compound	space group	case	method	remark	result	experiment
Au2MnZrSe4	Fmm2	-	PBEsol+SOC	-	highest spin moment of any atom 4.055 μ_B; magnitude of the largest atomic orbital magnetic moment 0.010 μ_B	-
NaMoAl2F6	Fm-3m	-	r²SCAN+rVV10	-	highest spin moment of any atom 1.944 μ_B	-
NiGa2O4	P-3m1	-	LDA+U	-	highest spin moment of any atom 1.762 μ_B	-
VF2Cl2	P2/c	-	r²SCAN+D3(BJ)	-	highest spin moment of any atom 0.837 μ_B	-
CoGa2S4	I-4	-	LDA	-	highest spin moment of any atom 2.087 μ_B	-
stannite-type CuMn2InSe4	-	(001) biaxial strain, ε = -2.25%	r2SCAN	-	highest spin moment of any atom 4.335 μ_B; strain energy per atom 4.334 meV per atom; average of the two in-plane principal stresses (tension taken as positive) -1.268 GPa	-
K2MnCl4Br2	I4/mmm	-	EV93	-	highest spin moment of any atom 3.019 μ_B	-
Ba2LaRuO6	P-1	(100) biaxial strain, ε = -0.5%	r²SCAN+rVV10	not the ground state	highest spin moment of any atom 1.809 μ_B; strain energy per atom 0.405 meV per atom; average of the two in-plane principal stresses (tension taken as positive) -0.827 GPa	unstrained Ba2LaRuO6 (P-1): ordered moment = 1.96 μB (powder, for Ru, neutron diffraction)